Compound & Symmetry & Case & experiment & Theory & Result \\
\hline
carbon & R$\bar{3}$m & nanosheet, 2L & C (graphene, P63/mmc): work function 4.6 eV (monolayer) & LDA & work function 4.65 eV \\
hexagonal-diamond Ge & P63/mmc & (0001) surface, 16.7 Å film, hydrogen-capped & - & PBE & distance between the film's outermost nuclei other than H 14.10 Å; shortest distance between two atoms other than H 2.476 Å \\
Heusler TiCo2Sn & Fm-3m & (110) surface, 4.2 Å film & - & PBE & work function 3.86 eV \\
rutile VO2 & P42/mnm & (100) surface, 6.8 Å film & VO2 (P21/c): work function 4.81 eV & LDA & work function 5.90 eV \\